CdZnO2 (P-4m2), +0.75% uniaxial strain along [100] by CHGNet 0.3.0 (machine-learned potential) -> volume per atom 15 Å³/atom
double perovskite Sr2ZnWO6 (No. 14), +1% (001) biaxial strain by LDA -> unit-cell edge length a 5.617 Å, b-axis length 5.604 Å, lattice constant c 9.562 Å, ρ_calc 7.090 g/cc, average nearest-neighbour interatomic distance 2.043 Å, d_min(O–first shell) 1.913 Å; vs expt.: Sr2ZnWO6 (P21/c): a = 5.632 Å (powder XRD, on the paper's own axes)